{"formula": "FLiNP", "sg": "R3m, No. 160", "xc": "PBE0@PBE", "computed minimum direct band gap [eV]": 4.171}
{"formula": "nickel (Ni)", "xc": "r2SCAN", "DOS within ~0.2 eV of E_F [states/eV per atom]": 1.253, "average Fermi velocity [10⁵ m/s]": 3.511, "spin polarisation in the vicinity of the Fermi level [%]": -77.15, "arithmetic mean of the Voigt and Reuss shear moduli [GPa]": 109.7, "Young's modulus (Voigt–Reuss–Hill average) [GPa]": 282.7, "elastic stiffness coefficient c11 [GPa]": 315.9, "experiment": "shear modulus = 76 GPa (fcc), Young's modulus = 207 GPa (fcc, average), C11 = 247 GPa (fcc)"}
{"formula": "AlHf2N3Ti2", "sg": "P-3m1, No. 164", "case": "at 8 GPa", "xc": "PBEsol", "volume per atom [Å³/atom]": 11.8}
{"formula": "germanium monosulfide (GeS)", "case": "nanosheet, constrained to the SnS lattice", "xc": "r2SCAN", "remark": "doubtful: it relaxed to a cell whose proportions differ from the given one's by over 8%", "hole effective mass (harmonic mean over directions) [m_e]": 0.894}
{"formula": "GaAl3P3As", "sg": "R3m", "xc": "PBEsol", "length of lattice vector a [angstrom]": 3.899, "lattice constant c [angstrom]": 38.22, "ρ [g/cc]": 3.153, "mean nearest-neighbour (NN) spacing [angstrom]": 2.374, "shortest P–neighbor distance in the first coordination shell [angstrom]": 2.363, "longest P–X distance (X = first-shell neighbor) [angstrom]": 2.379}
{"formula": "Ga9Pt2Y3", "sg": "Immm, No. 71", "case": "(100) plane strained biaxially by +0.5%", "xc": "PBE", "longest Pt–X distance (X = first-shell neighbor) [angstrom]": 2.644, "lattice strain perpendicular to the (100) planes [%]": -0.352}
{"formula": "ordered Mg0.5Zn0.5SiO3", "sg": "C2/c, No. 15", "case": "under +2.25% shear between [100] and [010]", "xc": "PBEsol", "remark": "doubtful", "hole effective mass (harmonic mean over directions) [m_e]": 4.725}
{"formula": "MgSc2GeO6", "sg": "P21/c", "case": "at 10 GPa", "xc": "PBEsol", "static k value": 18.7}
{"formula": "CSi7", "sg": "Amm2, No. 38", "case": "(100) plane strained biaxially by +2.4%", "xc": "PBEsol", "DOS within ~0.2 eV of E_F [states/eV per atom]": 0.119, "energy difference ΔE with respect to the unstrained lattice [meV per atom]": 13.54, "mean in-plane stress σ_∥ (positive = tensile) [GPa]": 5.189}
{"formula": "rhombohedral Sb", "sg": "R-3m", "xc": "PET-OMat-S (machine-learned potential)", "volume per atom [Å³/atom]": 32.0, "experiment": "volume = 30.14 Å³/atom (diffraction)"}
{"formula": "HfS6Zr2", "sg": "I4/mmm, No. 139", "xc": "MACE-MPA-0 (machine-learned potential)", "lowest zone-center optical phonon frequency (negative if imaginary) [1/cm]": 36.72}
{"formula": "Ge6Si5Zr", "sg": "Pmm2, No. 25", "xc": "PET-OMAD-S (machine-learned potential)", "volume per atom [Å³/atom]": 22.4}
{"formula": "PdNi", "sg": "Pmmn", "case": "no spin", "xc": "PBE", "computed electronic band gap [eV]": 0.00}
{"formula": "ordered Rb0.5Li0.5Se", "sg": "P63/mmc, No. 194", "xc": "PBEsol", "ρ [g/cc]": 3.733, "mean nearest-neighbour (NN) spacing [angstrom]": 2.833, "length of lattice vector a [angstrom]": 5.108, "lattice constant c [angstrom]": 9.854, "average distance from the Rb site to its 6 nearest neighbors [angstrom]": 3.197}
{"formula": "spinel sodium tungstate", "xc": "PBE", "computed minimum direct band gap [eV]": 4.924}
{"formula": "tungsten (W)", "xc": "PBEsol", "volume per atom [Å³/atom]": 15.7, "experiment": "volume = 15.85 Å³/atom (diffraction)"}
{"formula": "Mn2Fe3Co3", "sg": "Pmm2", "case": "+1.2% uniaxial strain along [100]", "xc": "MACE-MPA-0 (machine-learned potential)", "volume per atom [Å³/atom]": 11.0}
{"formula": "HgLu", "sg": "Pm-3m, No. 221", "case": "constrained to the LuAu lattice", "xc": "PET-MAD-S 1.6 (machine-learned potential)", "remark": "without LO-TO splitting", "highest-frequency Γ mode without LO–TO splitting [1/cm]": 106}
{"formula": "N3Ta2V", "sg": "P-6, No. 174", "xc": "PET-OMat-S (machine-learned potential)", "volume per atom [Å³/atom]": 10.8}
{"formula": "SnSiGe2", "sg": "P3m1", "case": "-3% uniaxial strain along [11-20]", "xc": "LDA", "computed electronic band gap [eV]": 0.00}
{"formula": "W5Co", "sg": "Cmmm", "case": "at 7.5 GPa", "xc": "PBEsol", "magnetic moment per atom [μ_B/atom]": 0.25}
{"formula": "HfO9Pb3Ti2", "sg": "Cmmm, No. 65", "xc": "MACE-MPA-0 (machine-learned potential)", "lowest zone-center optical phonon frequency (negative if imaginary) [1/cm]": -179.9}
{"formula": "ordered Mg0.75Zn0.25O", "sg": "Imm2, No. 44", "case": "uniaxial strain ε = +2% along [100]", "xc": "MACE-MPA-0 (machine-learned potential)", "energy difference ΔE with respect to the unstrained lattice [meV per atom]": 1.020, "axial stress under uniaxial loading (tensile positive) [GPa]": 1.402}
{"formula": "GeO6Si2", "sg": "C2, No. 5", "case": "(001) plane strained biaxially by +2.25%", "xc": "PBE", "remark": "doubtful", "hole effective mass (harmonic mean over directions) [m_e]": 3.284}